Simulation summary

TaHf2Te6 (C2/m, No. 12); r2SCAN+rVV10; theoretical density: 8.151 g cm⁻³; mean nearest-neighbour distance: 2.840 Å; a: 15.18 Å; b: 3.871 Å; unit cell dimension c: 9.566 Å; β (conventional cell): 109.2 degrees
hexagonal tungsten disilicide, under uniaxial strain of +0.8% in the [1-100] direction; PET-MAD-S 1.6 (machine-learned potential); strain energy Es: 1.025 meV/atom; σ_uniaxial (tensile > 0): 3.032 GPa
CoIrScSi (F-43m, No. 216); PET-OMat-S (machine-learned potential); longitudinal sound velocity vl (polycrystalline): 5.144 km s⁻¹; transverse sound velocity vt of the polycrystalline aggregate: 2.345 km s⁻¹; Debye temperature from elastic constants: 327.1 K
Mg7Bi2 (P-31m); HLE17 (remark: doubtful); DOS near EF (about ±0.2 eV): 0.451 states/eV per atom
ZnCd5Mg2O8 (P4mm, No. 99); r2SCAN+rVV10; DOS near EF (about ±0.4 eV): 0.151 states/eV per atom
Sn2SrRb2S4 (C2/m, No. 12), -1% (001) biaxial strain; r²SCAN; average electron effective mass: 0.42 m_e
SnSc4PTe2 (P2/m, No. 10); MACE-MPA-0 (machine-learned potential); formation enthalpy: -1.11 eV per atom
UPSe (P4/nmm, No. 129), under uniaxial strain of +2.4% in the [001] direction; GGA-PBEsol; DOS near EF (about ±0.2 eV): 1.921 states/eV per atom; spin polarization near the Fermi level: 80.90 %; maximum spin magnetic moment on a single atom: 1.848 μB; strain energy Es: 2.647 meV/atom; σ_uniaxial (tensile > 0): 1.772 GPa; vs measured: unstrained UPSe (P4/nmm): ordered moment 1.35 μB (for U, 4 K, neutron powder diffraction)
NaHg2InS4 (Cm); GGA-PBEsol; onset energy of strong light absorption (abs. coeff. 10/μm): 1.917 eV; reflectance (589 nm): 23.28 %; index of refraction at 589 nm: 2.743; optical constant k at λ = 589 nm: 0.539; index of refraction at 193 nm: 2.153; optical constant k at λ = 193 nm: 1.560
Sc2Mg2S3Te2 (P-3m1, No. 164); r2SCAN+D3(BJ); theoretical minimum direct band gap: 2.111 eV
Sn4K2SeS7 (P1, No. 1), +2% (010) biaxial strain; HSE; d_max from K to its first coordination shell: 4.095 Å
Cu2SrO3 (Pmmn, No. 59); v2-sregTM; DOS near EF (about ±0.4 eV): 0.301 states/eV per atom
Cd6S2Se3Te (Cm), +0.8% biaxial strain in the (001) plane; r²SCAN; atomic volume: 28.8 Å3/atom
Pd3Te8 (R-3, No. 148), +2.4% axial strain along [0001] at fixed cross-section; mTASK; DOS near EF (about ±0.4 eV): 0.478 states/eV per atom
CoTa7 (I4/mmm, No. 139); PET-OMat-S (machine-learned potential); elastic stiffness constant C44: 50.01 GPa; isotropic Poisson ratio (VRH): 0.375; longitudinal sound velocity vl (polycrystalline): 4.027 km s⁻¹; transverse sound velocity vt of the polycrystalline aggregate: 1.803 km s⁻¹; Debye temperature from elastic constants: 234.1 K
C8H8N4O2 (P2_1/c, No. 14), P = 1 GPa; HSE06+D3; a: 6.524 Å; b: 3.837 Å; unit cell dimension c: 15.07 Å; theoretical density: 1.722 g cm⁻³; mean nearest-neighbour distance: 1.135 Å; minimum distance from H to its nearest neighbors: 1.006 Å